[WC] orthorhombic MgZnO2 (magnesium zinc oxide) [Fmm2, No. 42]: calculated minimum vertical band gap = 1.769 eV; vs measured: MgZnO2 (alloy, P63mc): band gap 4.5 eV (film)